Simulation summary

PBE gives TaCr5N6 [Cm] a cell volume per atom of 8.6 Å³ per atom.
r2SCAN gives ordered W0.5Mo0.5S3 [P4/mmm] a cell volume per atom of 25.4 Å³ per atom.
SevenNet-0 (machine-learned potential) predicts that ScIn2GaO6 [R3] has a cell volume per atom of 12.1 Å³ per atom.
LDA+SOC predicts that 1T-SnSe2 [P-3m1] (+2% biaxial strain in the (0001) plane) has a cell volume per atom of 24.9 Å³ per atom. In the lab, unstrained SnSe2 (P-3m1) shows a volume of 25.64 Å³/atom (diffraction).
r2SCAN gives Li2O3 [Pn-3m] a cell volume per atom of 8.6 Å³ per atom.
SevenNet-l3i5 (machine-learned potential) predicts that Sc4In3N7 [C2/m] (+2% uniaxial strain along [010]) has a cell volume per atom of 12.3 Å³ per atom.
PBEsol predicts that rock salt LaAs [Fm-3m] has a cell volume per atom of 28.5 Å³ per atom. In the lab, it shows a volume of 28.72 Å³/atom (diffraction).
r2SCAN gives chalcopyrite CuInSe2 [I-42d] (+2.4% uniaxial strain along [110]) a cell volume per atom of 24.8 Å³ per atom. As measured, unstrained CuInSe2 (I-42d) has a volume of 24.29 Å³/atom (diffraction).
PBEsol predicts that Zr6C5N [P-3m1] has a cell volume per atom of 12.6 Å³ per atom.
MACE-MPA-0 (machine-learned potential) gives Ag2PdSn [Pm] a cell volume per atom of 18.4 Å³ per atom.
PBE predicts that Ca3TiCAs2 [P-6m2] has a cell volume per atom of 23.1 Å³ per atom.
PET-MAD-S 1.6 (machine-learned potential) predicts that InGa2B2P5 [I-4m2] has a cell volume per atom of 17.4 Å³ per atom.
PBE predicts that La2Mn3Ge2Si4 [Cmcm] has a cell volume per atom of 18.7 Å³ per atom.
Tersoff (force field) gives wurtzite SiC a cell volume per atom of 10.4 Å³ per atom. In experiments on it, the volume is 10.34 Å³/atom (diffraction).
PET-MAD-S 1.6 (machine-learned potential) predicts that PbMgSeTe [R3m] has a cell volume per atom of 27.8 Å³ per atom.
PBEsol predicts that ordered Hf0.5Zr0.5SnO4 [Pm] has a cell volume per atom of 18.7 Å³ per atom.
PBE predicts that hcp Ru [P63/mmc] (at 2 GPa) has a cell volume per atom of 13.7 Å³ per atom. Measurements on Ru (P63/mmc) at ambient pressure find a volume of 13.55 Å³/atom (diffraction).
PBE predicts that Sr7CaZr8O24 [Pm-3m] has a cell volume per atom of 14.5 Å³ per atom.
PBEsol predicts that β-Cu2As2O7 has a cell volume per atom of 12.4 Å³ per atom. In experiments on Cu2As2O7 (C2/c), the volume is 12.40 Å³/atom (293 K, diffraction).
PBEsol predicts that AgCu2Al3O6 [C2/m] (-0.5% biaxial strain in the (001) plane) has a cell volume per atom of 10.2 Å³ per atom.
PBEsol predicts that Si5C3Ge2 [R3m] has a cell volume per atom of 15.3 Å³ per atom.
r2SCAN predicts that cubic ZrO2 [Fm-3m] has a cell volume per atom of 11.0 Å³ per atom. Measurements on ZrO2 (Fm-3m) find a volume of 11.34 Å³/atom (diffraction).
PET-MAD-S 1.6 (machine-learned potential) gives AuCuSn2 [P-3m1] (+1.5% biaxial strain in the (10-10) plane) a cell volume per atom of 21.0 Å³ per atom.
LDA gives Li2NbVF6 [R3] (remark: doubtful) a cell volume per atom of 9.8 Å³ per atom.